DFT results

Calculations on tetragonal Ga₃NiLa in I4mm with DFT (LDA) yield a D(E) averaged from about 0.2 eV below to about 0.2 eV above E_F of 0.504 states/eV per atom.
Calculations on cubic SnTiBa₂O₆ in Fm3̄m with DFT (r2SCAN) yield a ΔE_f of -2.98 eV atom⁻¹.
Calculations on orthorhombic Zn₄Cd₄Se₇Te in Pmm2 with Stillinger-Weber (force field) yield a V/N of 25.8 Å^3/atom.
Calculations on orthorhombic PbAg₂Te₃ in Cmc2₁ with DFT (PBEsol) yield a mass density of 6.669 g cm⁻³, an average nearest-neighbor distance ⟨d_NN⟩ of 2.753 Å, a cell parameter a of 13.66 Å, a b lattice parameter of 7.777 Å, a c-axis length of 7.554 Å and a mean bond length between the Pb site and its 4 nearest neighbours of 2.937 Å.
Calculations on triclinic Sb₄As₂SeS₂ in P1 (P1-type ordering) with MS-B86bl (remark: doubtful: it includes the strain energy of another functional's geometry) yield a ΔE_f of -0.01 eV atom⁻¹.
Calculations on W2MoVTe8 in P3m1 (+1.5% biaxial strain in the (0001) plane, other dimensions held) with MS0 yield a maximum site-projected spin moment of 1.190 Bohr magnetons.
With TM, we obtain for orthorhombic MoW₃Si₂ in Fmm2 a D(E) averaged from about 0.2 eV below to about 0.2 eV above E_F of 0.602 states/eV per atom.
Calculations on orthorhombic MoTa₂O₈ in Cmm2 (at 5 GPa) with DFT (PBEsol) yield a hole effective mass m_h* harmonically averaged over directions of 2.344 m0.
Calculations on triclinic ZnCd₂PbSe₄ in P1 with DFT (r2SCAN) (remark: doubtful) yield an electron effective mass of 0.30 m0.
Calculations on monoclinic Sn₄Ag₂Pd in C2/m with rev-vdW-DF2 yield a ΔE_f of -0.06 eV atom⁻¹.
As measured, unstrained ReUB3 (P63/mmc) has a volume of 11.40 Å³/atom (diffraction). With rMS-RPBEl, we obtain for hexagonal ReUB₃ in P6₃/mmc (uniaxial [112̄0] strain of +1.6%) a V/N of 11.3 Å^3/atom.
With PET-OMat-S (machine-learned potential), we obtain for cubic CuZr₃ in Pm3̄m a V/N of 20.1 Å^3/atom.
With PET-OMat-S (machine-learned potential), we obtain for tetragonal PtRh₅Fe₂ in I4/mmm a B_0 of 96 GPa.
With r2SCAN+D3(BJ), we obtain for orthorhombic CO₂ in Pbcn (-2.25% (100) biaxial strain, out-of-plane dimension fixed) an electron effective mass of 0.71 m0.
Calculations on orthorhombic Al₂B₃As₃Sb₂ in Imm2 (uniaxial [010] strain of +1%) with PET-OMat-S (machine-learned potential) yield an elastic strain energy of 0.743 meV atom⁻¹ and a uniaxial stress σ (positive in tension) of 1.222 GPa.
With DFT (r2SCAN), we obtain for monoclinic Sr₄Ba₂N₃H₃ in C2/m (+1.5% (010) biaxial strain, out-of-plane dimension fixed) an elastic strain energy of 2.481 meV atom⁻¹ and an average in-plane stress (σ_xx + σ_yy)/2 (tensile > 0) of 1.243 GPa.